First-principles data

r2SCAN meta-GGA run on Ag2Ga2SSe3 (C2), +1.6% biaxial strain in the (001) plane, other dimensions held (remark: without LO-TO splitting) finished: highest phonon wavenumber at q = 0 (without LO–TO splitting) = 320 1/cm
r2SCAN meta-GGA run on LuCsSeTe (R3m, #160) finished: theoretical E_gap = 1.83 eV
r2SCAN meta-GGA run on In3Na3Se2S4 (C2/m, #12) finished: volume = 22.2 A^3/atom
PBEsol+D3 run on LiAgSO4 (I-4) finished: theoretical lowest direct bandgap = 3.300 eV
DFT-LDA run on tetragonal WBaO4, I41/a starting geometry finished: theoretical lowest direct bandgap = 4.692 eV
r2SCAN meta-GGA run on Ga7NSb6 (I-4m2, #119), in the Ga7NAs6 lattice finished: ⟨dNN⟩ = 2.359 angstrom, ⟨dNN⟩ (Sb site, 4-fold coordination) = 2.452 angstrom
MACE-MPA-0 (machine-learned potential) run on Zn2Mg3S3Se2 (Cm, #8) finished: formation energy from the elements = -1.10 eV per atom
HSE06 hybrid DFT run on RhNb (P2/m, #10), under an applied pressure of 3 GPa finished: theoretical E_gap = 0.00 eV; vs lab value: RhNb (L1_0, P4/mmm) at ambient pressure: band gap 0 eV (a metal, no gap)
DD-PBE0 run on hawleyite (CdS), +1% (111) biaxial strain finished: theoretical E_gap = 2.02 eV; vs lab value: unstrained CdS (sphalerite, F-43m): band gap 2.42 eV (298 K)
AM05 run on Ti2Rh (I4/mmm) finished: volume = 14.8 A^3/atom
HSE06 hybrid DFT run on Au2Ni4MnMgN2 (I4/mmm, #139), -3% biaxial (100) strain at constant perpendicular cell length (remark: not the ground state) finished: near-Fermi-level density of states (DOS, window half-width ≈ 0.2 eV) = 0.139 states/eV per atom, spin polarization near EF = -16.25 %, maximum site-projected spin moment = 3.378 μ_B
PBEsol+D3 run on PbRbSbCl6 (P312, #149) (remark: doubtful: it relaxed to a cell whose proportions differ from the given one's by over 8%) finished: bulk elastic modulus = 17 GPa
GGA-PBEsol run on TbNaO2 (I4_1/amd, #141), +0.5% (001) biaxial strain finished: a = 4.626 angstrom, unit cell dimension c = 10.21 angstrom, density ρ = 6.503 g/cc, ⟨dNN⟩ = 2.289 angstrom, minimum distance from Na to its nearest neighbors = 2.330 angstrom, first-shell Na bond distance (max.) = 2.330 angstrom; vs lab value: unstrained TbNaO2 (α-LiFeO2 type, I41/amd): a = 4.631, c = 10.374 Å
DFT-LDA run on Al5Ta (Cm, #8) finished: volume = 15.7 A^3/atom
N12 run on Sc2Sr3O5Se (P4/mmm, #123) finished: Hill-averaged shear modulus GH = 23.63 GPa, Young's modulus (Voigt–Reuss–Hill average) = 65.46 GPa, C11 = 178.6 GPa, C12 = 101.3 GPa, C13 = 48.39 GPa
HISS run on V2MoCr (Cmmm) (remark: doubtful: it relaxed to a cell whose proportions differ from the given one's by over 8%) finished: volume = 12.9 A^3/atom
HSE06 hybrid DFT run on CdZnSi2Sb2P2 (C2) finished: theoretical E_gap = 1.03 eV
GGA-PBEsol run on wurtzite CdSe (P63mc), -0.75% uniaxial strain along [11-20] finished: min. optical phonon freq. at Γ (imag. as negative) = 32.66 1/cm
DFT-LDA run on B2 GaCo (Pm-3m, #221), +2% (111) biaxial strain finished: near-Fermi-level density of states (DOS, window half-width ≈ 0.2 eV) = 0.712 states/eV per atom, mean Fermi velocity ⟨vF⟩ = 2.698 10⁵ m/s, E(ε) − E(0) = 11.49 meV per atom, avg. in-plane stress (+ = tension) = 8.176 GPa
RS-DDH run on ZnTe (F-43m, #216), shear strain of +1.5% between the [110] and [001] directions finished: theoretical E_gap = 2.08 eV; vs lab value: unstrained ZnTe (F-43m): band gap 2.26 eV
MACE-MPA-0 (machine-learned potential) run on W7Mo2 (P-3m1, #164) finished: C44 = 154.7 GPa, Hill-averaged Poisson ratio = 0.320, polycrystalline longitudinal elastic wave velocity vl = 5.646 km s⁻¹, vt (polycrystal) = 2.902 km s⁻¹, elastic Debye temperature θD = 384.4 K
r2SCAN meta-GGA run on Cd2SeTe (I-42d, #122) finished: volume = 31.9 A^3/atom
PET-MAD-S 1.6 (machine-learned potential) run on GaAuHf4 (I422, #97) finished: min. optical phonon freq. at Γ (imag. as negative) = 84.57 1/cm
r2SCAN+D3(BJ) run on NbCuO3 (C2/m, #12), +1.6% (001) biaxial strain (remark: doubtful) finished: relative permittivity εr (electronic contribution, averaged over directions) = 5.755, long-wavelength index of refraction (isotropic average) = 2.399